Within the RPA on the volume (on PBEsol's orbitals), Fr2CsTe2 (space group R-3m, No. 166) is found to have an equilibrium volume V_0 within the random phase approximation (RPA) of 52.47 Å^3/atom.

jadeite-type NaAlGe2O6 was studied in the RPA on the volume (on PBEsol's orbitals), where its equilibrium volume V_0 within the random phase approximation (RPA) equals 11.07 Å^3/atom.

Within the RPA on the volume (on PBEsol's orbitals), HgB2S4 (space group P21/c) is found to have an equilibrium volume V_0 within the random phase approximation (RPA) of 20.66 Å^3/atom.

TlI (space group Fm-3m) was studied in the RPA on the volume (on PBEsol's orbitals), where its equilibrium volume V_0 within the random phase approximation (RPA) equals 42.76 Å^3/atom. In experiments on TlI (Pm-3m), the volume is 36.99 Å³/atom (diffraction).

Within the RPA on the volume (on PBEsol's orbitals), Ba2NCl (space group R-3m, No. 166) is found to have an equilibrium volume V_0 within the random phase approximation (RPA) of 27.51 Å^3/atom.

Cs2Ra2SbBr3 (space group R-3m) was studied in the RPA on the volume (on PBEsol's orbitals), where its equilibrium volume V_0 within the random phase approximation (RPA) equals 46.06 Å^3/atom.

Na3PO4 (space group I-42m) was studied in the RPA on the volume (on PBEsol's orbitals), where its equilibrium volume V_0 within the random phase approximation (RPA) equals 13.60 Å^3/atom.

Within the RPA on the volume (on PBEsol's orbitals), Cs2Se3 (space group Cmc21, No. 36) is found to have an equilibrium volume V_0 within the random phase approximation (RPA) of 37.96 Å^3/atom. Experimentally, Cs2Se3 (Cmc21) has a volume of 37.86 Å³/atom (diffraction).

Within the RPA on the volume (on PBEsol's orbitals), Cs2PdI2Br4 (space group I4/mmm) is found to have an equilibrium volume V_0 within the random phase approximation (RPA) of 35.81 Å^3/atom. Experiment gives it a volume of 36.38 Å³/atom (diffraction).

Within the RPA on the volume (on PBEsol's orbitals), Na4OBr2 (space group I4/mmm, No. 139) is found to have an equilibrium volume V_0 within the random phase approximation (RPA) of 21.18 Å^3/atom. As measured, it has a volume of 21.77 Å³/atom (diffraction).

WZ GaAs was studied in the RPA on the volume (on PBEsol's orbitals), where its equilibrium volume V_0 within the random phase approximation (RPA) equals 22.84 Å^3/atom. When GaAs (F-43m) is measured, the volume is 22.59 Å³/atom (diffraction).

Within the RPA on the volume (on PBEsol's orbitals), Li2SrSiO4 (space group P3121, No. 152) is found to have an equilibrium volume V_0 within the random phase approximation (RPA) of 11.30 Å^3/atom.

Cu2ZnB2S5 (space group C2221, No. 20) was studied in the RPA on the volume (on PBEsol's orbitals), where its equilibrium volume V_0 within the random phase approximation (RPA) equals 15.15 Å^3/atom.

Na8Li2O5 (space group R-3m) was studied in the RPA on the volume (on PBEsol's orbitals), where its equilibrium volume V_0 within the random phase approximation (RPA) equals 12.91 Å^3/atom.

Within the RPA on the volume (on PBEsol's orbitals), LiF is found to have an equilibrium volume V_0 within the random phase approximation (RPA) of 8.01 Å^3/atom. In experiments on LiF (Fm-3m), the volume is 8.17 Å³/atom (diffraction).

Na2O2 (space group P-62m, No. 189) was studied in the RPA on the volume (on PBEsol's orbitals), where its equilibrium volume V_0 within the random phase approximation (RPA) equals 12.34 Å^3/atom. As measured, Na2O2 (P-62m) has a volume of 12.48 Å³/atom (diffraction).